{"formula": "AlGa₇Ca₄O₁₆", "sg": "Pm", "xc": "hybrid DFT (HSE06)", "theoretical band-gap energy [eV]": 5.36}
{"formula": "Au₂Ti₃C₂(0001) slab", "sg": "R-3m", "xc": "DFT (r2SCAN)", "remark": "on the second side of (0001), O next to Au, H to Au and Ti", "adsorption energy ΔE_ads of H₂O dissociated into neighboring fragments, calculated with r2SCAN [eV]": 1.02}
{"formula": "RhMnSm₂O₆", "sg": "P2₁/c", "case": "element: O", "xc": "DFT (r2SCAN)", "surface oxygen vacancy formation energy [eV]": 3.25}
{"formula": "Hg₂AgCsSi₂Te₆", "sg": "P-1", "xc": "r2SCAN+rVV10", "ΔHf [eV atom⁻¹]": -0.31}
{"formula": "NaV2O5", "sg": "P-1", "xc": "DFT (r2SCAN)", "magnetization M [μB/atom]": 0.00}
{"formula": "Zr₃MgN", "sg": "Pm-3m", "case": "dilute Cu impurity", "xc": "DFT (r2SCAN)", "solution energy of Cu [eV]": 0.11, "enthalpy of dissolution per Cu atom at saturation [eV]": 0.71, "Cu-induced volume change per dopant atom [Å3]": -6.6, "ΔH_sol(saturation) − ΔH_sol(elemental reference) [eV]": 0.60}
{"formula": "cubic SrTiO3", "sg": "Pm-3m", "xc": "DFT (r2SCAN)", "ΔHf [eV atom⁻¹]": -3.45, "observed": "formation enthalpy -1653 kJ/mol (perovskite, galvanic cell measurements)"}
{"formula": "NbCuO₄", "sg": "P2/c", "xc": "hybrid DFT (HSE06)", "theoretical band-gap energy [eV]": 1.50}
{"formula": "Ir₂NiCsTe₆", "sg": "P-31m", "xc": "r2SCAN+rVV10", "magnetization M [μB/atom]": 0.00}
{"formula": "RaAgAuGeS4", "sg": "P21", "xc": "DFT (r2SCAN)", "average volume per atom [Å³/atom]": 25.6}
{"formula": "TcSn₁₆Zr₇O₄₇F", "sg": "Cm", "xc": "DFT (r2SCAN)", "ΔHf [eV atom⁻¹]": -2.30}
{"formula": "PdZn₁₃Cd₇Mg₁₄Se₃₅", "sg": "P1", "xc": "HSEsol", "ΔHf [eV atom⁻¹]": -1.01}
{"formula": "HfCs₂I₄Cl₂", "sg": "C2/m", "xc": "hybrid DFT (HSE06)", "theoretical band-gap energy [eV]": 3.16}
{"formula": "ZrHfMgCN₂", "sg": "P3m1", "xc": "DFT (r2SCAN)", "ΔHf [eV atom⁻¹]": -1.40}
{"formula": "calcite-type magnesium carbonate", "xc": "r2SCAN+rVV10", "crystallographic density Dx [g/cc]": 3.07, "decomposition energy ΔEd (compound minus competing phases) [meV atom⁻¹]": -177, "cohesive energy [eV atom⁻¹]": 5.86, "observed": "density 3 g/cm³ (magnesite, 288 to 293 K), cohesive energy 2707.7 kJ/mol (298 K)"}
{"formula": "Sn₂NaKO₂F₆", "sg": "Pnma", "xc": "derived from HSE06, and from the study of self-trapping (r2SCAN, with the carrier's self-interaction removed), with any spin-orbit correction", "theoretical bandgap with any SOC correction, minus the depth of the hole polaron level [eV]": 1.76}
{"formula": "PbZn(BO3)2", "sg": "P2/c", "xc": "r2SCAN+rVV10", "shear modulus [GPa]": 65, "E [GPa]": 172}
{"formula": "GaZn₃O₄(1 1 1) slab", "sg": "I-42m", "xc": "DFT (r2SCAN)", "surface energy [J m⁻²]": 0.66}
{"formula": "Ni₂Zr₂Sc", "sg": "C2/m", "case": "interstitial N", "xc": "DFT (r2SCAN)", "N binding energy (one added atom) [eV]": 4.20, "relaxation volume Ω_rel of an interstitial nitrogen atom [Å3]": 0.2, "change in the cell's net magnetic moment due to a single nitrogen interstitial [Bohr magnetons]": 0.00}
{"formula": "Zr₂YO₅Cl", "sg": "P-3m1", "xc": "r2SCAN+rVV10", "B0 [GPa]": 84}
{"formula": "PbAl₇Ga₈As₁₆(1 1 0) slab", "sg": "Fmm2", "xc": "DFT (r2SCAN)", "remark": "perhaps lowered by a distortion", "surface energy [J m⁻²]": 0.86}
{"formula": "V₃₆Lu₆C₃₅", "sg": "C2/m", "xc": "DFT (r2SCAN)", "shear modulus [GPa]": 161, "E [GPa]": 387}
{"formula": "LaCa₅Ge₃(10-12) slab", "sg": "P3m1", "xc": "DFT (PBEsol)", "surface energy [J m⁻²]": 0.69}
{"formula": "CuBiBr₄", "sg": "P4₁22", "xc": "DFT (r2SCAN)", "ΔHf [eV atom⁻¹]": -0.66}